DFT results

Compound; Symmetry; Case; Theory; Remark; Theoretical smallest direct gap [eV]; observed
LiNbO2; P63/mmc; at 4 GPa; PBEsol; -; 1.687; -
GaAl2NP2; P3m1; ε_biax = -1.5% in the (0001) plane; PBE0; -; 1.515; -
Al3PAs2; P3m1; ε_biax = +1% in the (10-10) plane; HSE06+D3(BJ); -; 2.872; -
zinc blende cadmium(II) telluride; F-43m; under 2 GPa pressure; LDA; -; 0.769; CdTe (F-43m) at ambient pressure: band gap = 1.4 eV (298 K, direct)
CuPt-type In0.5Al0.5P; -; -; PBEsol; -; 1.544; In0.5Al0.5P (alloy, F-43m): smallest direct gap = 2.61 eV (film, 6e+17 carriers per cm³, p-type cladding layer in laser structure, photoreflectance)
wurtzite zinc monosulfide; P63mc; -; HSE06@PBE; -; 3.504; band gap = 3.91 eV (2H, 2 K, gap at Gamma)
AlB2N2P; I-4m2; ε_biax = +1.2% in the (001) plane; HSE06@PBE; -; 2.218; -
zinc-blende AlP; F-43m; -1% biaxial strain in the (001) plane; HSE06; -; 4.252; unstrained AlP (zincblende, F-43m): smallest direct gap = 3.62 eV (298 K)
B2AsSb; P-4m2; ε_biax = +2% in the (100) plane; PBEsol; -; 0.631; -
potassium tin arsenide KSnAs; P63mc; -; HSE06; -; 1.001; -
MgGeN2 (magnesium germanium nitride); P3m1; ε_biax = +1.5% in the (0001) plane; PBEsol; doubtful: the gap is so narrow that the bands may be crossed or inverted; 0.060; MgGeN2 (Pna21): band gap = 4.28 eV (film, optical transmittance)
sodium niobium sulfide NaNbS2; P63/mmc; under uniaxial strain of -1.5% in the [0001] direction, other dimensions fixed; r2SCAN; -; 1.619; -
CaAlSiH; P3m1; ε_biax = -2% in the (0001) plane; GW (G₀W₀@PBE); -; 1.806; -
NaCl-type barium monosulfide; -; ε_biax = +1% in the (001) plane; GW (G₀W₀@PBE); -; 3.656; unstrained BaS (NaCl type, Fm-3m): smallest direct gap = 3.94 eV (single crystal, 2 K, direct gap at X point)
cubic aluminium arsenide; -; under 2 GPa pressure; PBEsol; -; 2.100; AlAs (F-43m) at ambient pressure: smallest direct gap = 3.1 eV (0 K, at zone centre)
cubic dilithium sulfide; -; under +4.5% shear between [110] and [001]; GW (G₀W₀@PBE); -; 5.939; -